Calculated properties

compound & space group & system & functional & remark & result & experiment \\
\hline
(100) AlB$_2$As$_3$ surface & I$\bar{4}$m2 & 5.3 Å slab & r²SCAN & - & γ$_{surf}$ 1.12 J m⁻² & - \\
Pt$_3$Rh$_8$ & C2/m & neutral vacancy on the Rh sublattice (site 1 of 4), 33-site supercell & HSE06 & - & N(E) within ~0.4 eV of E$_F$ 0.978 states/eV per atom & - \\
RuKO$_3$ & P2$_1$/c & - & r²SCAN & doubtful & hole effective mass (harmonic mean over directions) 5.451 m_e & - \\
wurtzite CdS & P63mc & Ni substituting for Cd, 1 in 18 & HSE06 & doubtful & calculated largest E$_g$ near the Fermi energy 2.087 eV; calculated energy gap between occupied and unoccupied states 2.087 eV & undoped CdS (P63mc): band gap = 2.5 eV \\